Calculated properties

| compound | space group | case | measured | theory | remark | result |
|---|---|---|---|---|---|---|
| h-MgO | P63/mmc | (10-10) surface, 9.1 Å film | MgO (Fm-3m): electron affinity = 1 eV | HSE06@PBE | - | electron affinity χ 1.93 eV |
| ordered AlP0.125As0.875 | Cm | - | - | HSE06@PBE | - | theoretical band gap 2.13 eV |
| Ti-W compound TiW4 | C2/m | - | - | EAM (force field) | without LO-TO splitting | highest-frequency Γ mode without LO–TO splitting 296 cm⁻¹ |
| Ge2N4Si | P21/m | (010) slab, 6.0-Å-thick slab | - | PBE0@PBE | - | E_vac − E_VBM 7.42 eV |
| Ga2Al2GeO8 | C2/m | - | - | GGA-PBEsol | - | theoretical minimum direct energy gap 3.030 eV |
| Fe-Co-Pt compound FeCo2Pt | C2/m | Co-site Ni, 5.56% Ni doping | - | LDA | - | electronic density of states near the Fermi level (within about 0.4 eV) 1.188 states/eV per atom; spin polarisation near the Fermi level -32.55 %; net spin magnetic moment per cell 52.95 Bohr magnetons; maximum site-projected spin moment 2.406 Bohr magnetons |
| ordered Hf0.25Zr0.75O2 | Immm | - | - | r²SCAN | - | cell volume per atom 12.8 Å3/atom |
| Zn5S4Se | R3m | (11-20) surface, 5.8 Å film | - | PW91 | - | electron affinity χ 3.43 eV |
| Hf3S3Se2Te | - | 2D sheet | - | GGA-PBE | - | ⟨dNN⟩ 2.613 Å; separation of the outermost nuclei along the surface normal 3.483 Å; length of lattice vector a 6.468 Å; b-axis length 11.22 Å; avg. distance from Se to its 3 NNs 2.688 Å; avg. distance from S to its 3 NNs 2.547 Å |
| ordered Hf0.5Zr0.5Se2 | I-4m2 | neutral Hf vacancy, 30 atoms per supercell, pure elements as reference | - | PET-OMat-S (machine-learned potential) | - | ΔEf 5.91 eV |
| Ga | R-3m | (0001) surface, 12.3 Å film | bulk Ga (Cmce): band gap = 0 eV (a metal, no gap) | GGA-PBEsol | - | theoretical band gap 0.00 eV |
| GeSb2Se2Te2 | R3m | 2D sheet, number of layers: 1 | - | HSE | doubtful | electron affinity χ 4.01 eV |
| Bi2O2Se | I4/mmm | Bi-site Pb, 25% Pb doping | - | GGA-PBEsol | - | length of lattice vector a 3.868 Å; cell length c 12.26 Å; average distance from the dopant site to its 4 nearest neighbors 2.402 Å; volume change per atom 0.600 % |
| ordered Sn0.2Si0.3Ge0.5 | Cm | Sn-site In (site 2 of 2), 1 out of 6 | - | AM05 | doubtful: it includes the strain energy of another functional's geometry | energy of substitution 0.24 eV |
| C2HfSi | P3m1 | Si-site Ga (site 2 of 2), 1 out of 8 | - | GGA-PBEsol | - | length of lattice vector a 3.329 Å; cell length c 10.89 Å; volume change per atom 0.894 % |
| ordered Al0.5Ga1.5O3 | Cm | - | - | PET-OMAD-S (machine-learned potential) | - | cell volume per atom 10.2 Å3/atom |
| In4Se3S | Cm | - | - | MACE-MPA-0+D3(BJ) (machine-learned potential) | - | wavenumber of the lowest-lying optical phonon at the Brillouin zone centre (negative if imaginary) 44.93 cm⁻¹ |
| Hf3Ta2C5 (hafnium tantalum carbide) | Immm | - | - | PET-OMat-S (machine-learned potential) | - | incompressibility 261 GPa |
| Ti-Cu-Al compound TiCuAl4 | I4/mmm | - | - | GGA-PBEsol | doubtful | electronic density of states near the Fermi level (within about 0.4 eV) 0.746 states/eV per atom |
| Sn5S7Se3 | Cm | sheet, 1 layer | - | PBE+D3(BJ) | doubtful | electron affinity χ 5.23 eV |
| GeSiO4 | P21/c | - | - | rigid-ion Morse (force field) | - | cell volume per atom 8.9 Å3/atom |
| pyrite-type RhSe2 | Pa-3 | (001) surface, 12.2 Å film | - | rev-vdW-DF2 | - | electronic density of states near the Fermi level (within about 0.2 eV) 0.426 states/eV per atom |
| MnAs (manganese arsenide) | Pnma | (100) slab, 10.8-Å-thick slab | - | GGA-PBE | - | magnetic moment 1.23 Bohr magnetons per atom |
| BaPbAl4Te8 (barium lead aluminum telluride) | P422 | neutral Al vacancy (site 2 of 2), 28-atom host supercell | - | GGA-PBE | - | mean outward NN displacement Δr around the defect -0.248 Å; maximum host-atom displacement Δr_max 0.705 Å |